DFT results

| Compound | Space group | Theory | Result | lab value |
|---|---|---|---|---|
| Ga$_2$IrSc$_5$ | I4/mcm | r²SCAN | unscreened free-electron (Drude) plasma energy 1.89 eV; smallest eigenvalue of the unscreened plasma frequency tensor 1.64 eV; ħω of the lowest plasmon 14.11 eV; localised surface plasmon Q factor (−ε$_1$/ε$_2$) for 633 nm light 0.17; solar energy absorption of an opaque layer 43 %; luminous transmittance of a 10 nm thick film 33 % | - |
| InRu$_3$Ta$_2$ | P4/mmm | r²SCAN | unscreened free-electron (Drude) plasma energy 3.35 eV; smallest eigenvalue of the unscreened plasma frequency tensor 0.97 eV; ħω of the lowest plasmon 16.52 eV; solar energy absorption of an opaque layer 47 %; luminous transmittance of a 10 nm thick film 17 %; width of the photon-energy range with hyperbolic dispersion 0.13 eV | - |
| Ni$_3$FeTi$_8$ | P4/mmm | r²SCAN | unscreened free-electron (Drude) plasma energy 3.81 eV; smallest eigenvalue of the unscreened plasma frequency tensor 2.52 eV; ħω of the lowest plasmon 16.23 eV; solar energy absorption of an opaque layer 40 %; luminous transmittance of a 10 nm thick film 18 %; width of the photon-energy range with hyperbolic dispersion 0.00 eV | - |
| Ir$_2$Ca$_2$Si$_2$B | C2/m | r²SCAN | unscreened free-electron (Drude) plasma energy 3.25 eV; smallest eigenvalue of the unscreened plasma frequency tensor 2.00 eV; ħω of the lowest plasmon 17.12 eV; solar energy absorption of an opaque layer 54 %; luminous transmittance of a 10 nm thick film 37 %; width of the photon-energy range with hyperbolic dispersion 0.00 eV | - |
| AlZn$_4$Cu$_4$ | I4/mmm | r²SCAN | unscreened free-electron (Drude) plasma energy 8.77 eV; smallest eigenvalue of the unscreened plasma frequency tensor 8.57 eV; ħω of the lowest plasmon 12.91 eV; localised surface plasmon Q factor (−ε$_1$/ε$_2$) for 633 nm light 0.76; solar energy absorption of an opaque layer 23 %; luminous transmittance of a 10 nm thick film 20 % | - |
| Ni$_2$LuB$_2$C | I4/mmm | r²SCAN | unscreened free-electron (Drude) plasma energy 4.76 eV; smallest eigenvalue of the unscreened plasma frequency tensor 4.63 eV; ħω of the lowest plasmon 20.17 eV; solar energy absorption of an opaque layer 45 %; luminous transmittance of a 10 nm thick film 27 %; width of the photon-energy range with hyperbolic dispersion 0.00 eV | plasma energy = 4 eV (quoted from Bommeli et al. 1997) |
| Ga$_3$Sr$_2$Si$_2$ | C2/m | r²SCAN | unscreened free-electron (Drude) plasma energy 3.82 eV; smallest eigenvalue of the unscreened plasma frequency tensor 2.98 eV; ħω of the lowest plasmon 12.82 eV; solar energy absorption of an opaque layer 48 %; luminous transmittance of a 10 nm thick film 22 %; width of the photon-energy range with hyperbolic dispersion 0.00 eV | - |
| ordered Hf$_{0.125}$Zr$_{0.625}$Ti$_{0.25}$ | Immm | r²SCAN | unscreened free-electron (Drude) plasma energy 2.77 eV; smallest eigenvalue of the unscreened plasma frequency tensor 2.41 eV; ħω of the lowest plasmon 16.37 eV; localised surface plasmon Q factor (−ε$_1$/ε$_2$) for 633 nm light 0.17; solar energy absorption of an opaque layer 38 %; luminous transmittance of a 10 nm thick film 20 % | - |
| Sc2IrPd3Si4 | P-4m2 | r²SCAN | unscreened free-electron (Drude) plasma energy 4.43 eV; smallest eigenvalue of the unscreened plasma frequency tensor 4.37 eV; ħω of the lowest plasmon 18.82 eV; solar energy absorption of an opaque layer 45 %; luminous transmittance of a 10 nm thick film 24 %; width of the photon-energy range with hyperbolic dispersion 0.00 eV | - |
| WN | Pnma | r²SCAN | unscreened free-electron (Drude) plasma energy 6.09 eV; smallest eigenvalue of the unscreened plasma frequency tensor 4.10 eV; ħω of the lowest plasmon 16.15 eV; localised surface plasmon Q factor (−ε$_1$/ε$_2$) for 633 nm light 0.00; solar energy absorption of an opaque layer 41 %; luminous transmittance of a 10 nm thick film 21 % | - |
| Ir$_3$Zr$_2$Si$_5$ | Ibam | r²SCAN | unscreened free-electron (Drude) plasma energy 2.50 eV; smallest eigenvalue of the unscreened plasma frequency tensor 1.90 eV; ħω of the lowest plasmon 20.86 eV; solar energy absorption of an opaque layer 52 %; luminous transmittance of a 10 nm thick film 24 %; width of the photon-energy range with hyperbolic dispersion 0.00 eV | - |
| ZnPd$_2$Y | Pmmn | r²SCAN | unscreened free-electron (Drude) plasma energy 5.18 eV; smallest eigenvalue of the unscreened plasma frequency tensor 4.19 eV; ħω of the lowest plasmon 12.22 eV; localised surface plasmon Q factor (−ε$_1$/ε$_2$) for 633 nm light 0.43; solar energy absorption of an opaque layer 37 %; luminous transmittance of a 10 nm thick film 37 % | - |
| Ti$_3$Hf$_2$N$_4$ | P$\bar{3}$m1 | r²SCAN | unscreened free-electron (Drude) plasma energy 4.07 eV; smallest eigenvalue of the unscreened plasma frequency tensor 3.84 eV; ħω of the lowest plasmon 15.79 eV; localised surface plasmon Q factor (−ε$_1$/ε$_2$) for 633 nm light 0.52; solar energy absorption of an opaque layer 38 %; luminous transmittance of a 10 nm thick film 40 % | - |
| Zn$_5$Mo | Cmmm | r²SCAN | unscreened free-electron (Drude) plasma energy 4.13 eV; smallest eigenvalue of the unscreened plasma frequency tensor 3.49 eV; ħω of the lowest plasmon 14.95 eV; solar energy absorption of an opaque layer 48 %; luminous transmittance of a 10 nm thick film 23 %; width of the photon-energy range with hyperbolic dispersion 0.00 eV | - |
| Al$_9$Ir$_2$Ba | P6/mmm | r²SCAN | unscreened free-electron (Drude) plasma energy 3.25 eV; smallest eigenvalue of the unscreened plasma frequency tensor 2.76 eV; ħω of the lowest plasmon 13.88 eV; solar energy absorption of an opaque layer 47 %; luminous transmittance of a 10 nm thick film 12 %; width of the photon-energy range with hyperbolic dispersion 0.17 eV | - |
| Zn$_3$CaSi$_2$ | C2/m | r²SCAN | unscreened free-electron (Drude) plasma energy 3.02 eV; smallest eigenvalue of the unscreened plasma frequency tensor 2.51 eV; ħω of the lowest plasmon 14.32 eV; solar energy absorption of an opaque layer 46 %; luminous transmittance of a 10 nm thick film 17 %; width of the photon-energy range with hyperbolic dispersion 0.00 eV | - |
| ZnRu$_4$Si$_3$ | P4/mmm | r²SCAN | unscreened free-electron (Drude) plasma energy 6.27 eV; smallest eigenvalue of the unscreened plasma frequency tensor 6.13 eV; ħω of the lowest plasmon 1.67 eV; spectral width of the transmission window above the plasmon 0.00 eV; solar energy absorption of an opaque layer 44 %; luminous transmittance of a 10 nm thick film 41 % | - |
| ZnIrHf$_2$ | P2$_1$/m | r²SCAN | unscreened free-electron (Drude) plasma energy 3.20 eV; smallest eigenvalue of the unscreened plasma frequency tensor 2.55 eV; ħω of the lowest plasmon 15.62 eV; solar energy absorption of an opaque layer 46 %; luminous transmittance of a 10 nm thick film 25 %; width of the photon-energy range with hyperbolic dispersion 0.00 eV | - |
| SrMg3Al2 | C2/m | r²SCAN | unscreened free-electron (Drude) plasma energy 3.82 eV; smallest eigenvalue of the unscreened plasma frequency tensor 2.87 eV; ħω of the lowest plasmon 11.23 eV; localised surface plasmon Q factor (−ε$_1$/ε$_2$) for 633 nm light 0.23; solar energy absorption of an opaque layer 35 %; luminous transmittance of a 10 nm thick film 19 % | - |
| Au$_5$Pd$_7$ | C2/m | r²SCAN | unscreened free-electron (Drude) plasma energy 4.82 eV; smallest eigenvalue of the unscreened plasma frequency tensor 3.85 eV; ħω of the lowest plasmon 23.03 eV; localised surface plasmon Q factor (−ε$_1$/ε$_2$) for 633 nm light 0.44; solar energy absorption of an opaque layer 34 %; luminous transmittance of a 10 nm thick film 25 % | - |
| GaPdNiLa | P$\bar{6}$m2 | r²SCAN | unscreened free-electron (Drude) plasma energy 4.77 eV; smallest eigenvalue of the unscreened plasma frequency tensor 3.69 eV; ħω of the lowest plasmon 12.60 eV; solar energy absorption of an opaque layer 40 %; luminous transmittance of a 10 nm thick film 30 %; width of the photon-energy range with hyperbolic dispersion 0.00 eV | - |
| In$_8$Au$_2$Pd$_3$ | Cmmm | r²SCAN | unscreened free-electron (Drude) plasma energy 6.25 eV; smallest eigenvalue of the unscreened plasma frequency tensor 5.90 eV; ħω of the lowest plasmon 11.52 eV; localised surface plasmon Q factor (−ε$_1$/ε$_2$) for 633 nm light 0.41; solar energy absorption of an opaque layer 27 %; luminous transmittance of a 10 nm thick film 21 % | - |
| Bi$_2$SnPt$_2$ | P2$_1$/m | r²SCAN+rVV10 | unscreened free-electron (Drude) plasma energy 4.22 eV; smallest eigenvalue of the unscreened plasma frequency tensor 3.27 eV; ħω of the lowest plasmon 15.24 eV; localised surface plasmon Q factor (−ε$_1$/ε$_2$) for 633 nm light 0.28; solar energy absorption of an opaque layer 37 %; luminous transmittance of a 10 nm thick film 23 % | - |
| In$_2$Zn$_2$Sr | I4/mmm | r²SCAN | unscreened free-electron (Drude) plasma energy 6.20 eV; smallest eigenvalue of the unscreened plasma frequency tensor 5.81 eV; ħω of the lowest plasmon 11.28 eV; localised surface plasmon Q factor (−ε$_1$/ε$_2$) for 633 nm light 0.45; solar energy absorption of an opaque layer 36 %; luminous transmittance of a 10 nm thick film 26 % | - |